First-principles data

| formula | space group | case | method | remark | result | lab value |
|---|---|---|---|---|---|---|
| BrILa | #11 | - | HSE06+D3(BJ) | - | DOS near EF (about ±0.2 eV) 0.479 states/eV per atom | - |
| ordered VPtSe3.5Te0.5 | #156 | ferromagnetic configuration | HSE06+D3(BJ) | doubtful: it includes the strain energy of another functional's geometry | enthalpy of formation -0.6 eV/atom | - |
| Ba2HgMoO6 | #87 | - | MGGAC | - | computed band gap Eg 2.4 eV | - |
| C6H4BrNO | P21/c | at 4 GPa | r2SCAN+D3(BJ)-ATM | - | electron effective mass 2.86 mₑ | - |
| CsCl-type InRh | - | - | r2SCAN+rVV10 | - | cell volume per atom 16 Å³ per atom | volume = 16.32 Å³/atom (diffraction) |
| Cu2MgO3 | #59 | -1% uniaxial strain parallel to [100] | r2SCAN | - | lattice parameter a 3.987 Å; b lattice parameter 9.379 Å; lattice parameter c 3.173 Å; theoretical density 5.582 g/cm3; nearest-neighbor distance averaged over all atoms 1.936 Å; shortest Cu–X distance (X in the first shell) 1.908 Å | Cu2MgO3 (Pmmn): a = 4, b = 9.35, c = 3.19 Å (diffraction, on the paper's own axes) |
| Y2MnZrS6 | R3 | +0.8% biaxial strain in the (10-10) plane | PBEsol | - | net spin moment 0.5 Bohr magnetons per atom | - |
| YAuZn2Ge | I4mm | - | HSE06 | - | enthalpy of formation -0.6 eV/atom | - |
| Cs3F6Rh | #12 | -1% uniaxial strain parallel to [010] | r2SCAN | doubtful | electron effective mass 2.38 mₑ | - |
| MgNi6ScTi4 | #139 | -0.8% uniaxial strain parallel to [110] | r2SCAN | - | DOS near EF (about ±0.4 eV) 0.921 states/eV per atom; E_strained − E_unstrained 0.282 meV atom⁻¹; σ_uniaxial (tensile > 0) -0.781 GPa | - |
| EuNiSn3 | #107 | (001) plane strained biaxially by +1.6%, remaining dimensions unchanged | PBEsol | - | net spin moment 1.4 Bohr magnetons per atom | - |
| Be3CdS3Se | #25 | - | PET-OMat-S (machine-learned potential) | - | enthalpy of formation -0.8 eV/atom | - |